Calculated properties

- Cd₃SeTe₂ in P3m1, #156: bond-order (force field) volume 31.7 Å³/atom
- RhB in P6₃/mmc, #194: PET-OMat-S (machine-learned potential) volume 10.2 Å³/atom
- zinc-blende CdTe in F-43m: GGA-PBE volume 36.3 Å³/atom; vs measured: volume = 34.01 Å³/atom (diffraction)
- Ta3NbO10 in Pm: MACE-MPA-0 (machine-learned potential) volume 14.3 Å³/atom
- Mg₃CuO₄ in Pm3̄m, #221: GGA-PBE volume 9.6 Å³/atom
- CdB₂H₈ in P4₂nm, #102: GGA-PBEsol volume 9.1 Å³/atom
- perovskite BaZrS₃ in Pnma, #62: r²SCAN volume 25.1 Å³/atom
- Si₃Ge₃N₈ in Pm, #6: LDA volume 11.3 Å³/atom
- Al₅GaP₂As₄ in Cm, #8: GGA-PBEsol volume 22.0 Å³/atom
- Al3GaAs2N2 in Fmm2: PET-OMat-S (machine-learned potential) volume 16.3 Å³/atom
- Au₂CuSn₃ in P3̄m1, #164: GGA-PBEsol volume 21.1 Å³/atom
- La₃Ac in Pm3̄m, #221: PET-OMat-S (machine-learned potential) volume 38.9 Å³/atom
- Ca₄In₄Sb₃As in R3m, #160: GGA-PBEsol volume 29.6 Å³/atom
- W₂Co₂BAs in Pmn2₁, #31: MACE-MPA-0 (machine-learned potential) volume 11.7 Å³/atom
- chalcopyrite CdGeAs₂: SevenNet-l3i5 (machine-learned potential) volume 26.4 Å³/atom
- NbVO₅ in Cm, #8: r2SCAN+rVV10 volume 13.0 Å³/atom